WReS2Te2 (P3m1) | optB86b-vdW | formation energy -0.3 eV/atom
orthorhombic Cr1 Hf1 N2 (Imm2) | PET-OMat-S (machine-learned potential) | formation energy -1.0 eV/atom
orthorhombic Cd1 Mg1 O4 Zn2 (Amm2), +1.5% [010] uniaxial strain, lateral dimensions fixed | PBE (remark: doubtful) | mean electronic relative permittivity 5.053 | long-wavelength refractive index (mean over directions) 2.248
Ca1 H4 Mg1 O4, two-dimensional structure, keeping the CaH4CdO4 lattice | HSE03 | calculated smallest direct gap 4.619 eV
SrCaO2 (P-6m2), +2% uniaxial strain along [1-100] | PBEsol | calculated band gap 3.0 eV
orthorhombic Co1 Cu6 Ni2 Pt3 (Pmm2), (100) biaxial strain, ε = -2.4% | PBEsol (remark: doubtful) | energy relative to the unstrained cell 13.09 meV/atom
SnGe2Si3N8 (C2) | SevenNet-0 (machine-learned potential) | shear modulus (Hill average) 91.94 GPa | Young's modulus (Hill average) 239.8 GPa | Poisson's ratio (Hill average) 0.304 | Vickers hardness (empirical estimate) 13.88 GPa | longitudinal speed of sound in a polycrystal 8.219 km/s | transverse speed of sound in a polycrystal 4.359 km/s
orthorhombic O5 Ta1 V1 (Pnma) | r2SCAN | longest distance from V to its first shell of neighbours 1.727 Å
sinoite (Si2N2O) | PBEsol+D3(BJ) | volume 12 Å³/atom; vs observed: volume 11.76 Å³/atom (diffraction)
hexagonal Ag1 N4 Sc2 Si1 (P-6m2) | LDA (remark: doubtful) | density of states within about 0.2 eV of the Fermi level 0.181 states/eV per atom
trigonal Cd1 S2 Zn1 (P3m1), (0001) biaxial strain, ε = -2.4% | HSE06 | calculated band gap 2.4 eV
Au3Pb (Fm-3m) | r2SCAN | density of states within about 0.2 eV of the Fermi level 0.265 states/eV per atom | mean Fermi velocity 10.50 10⁵ m/s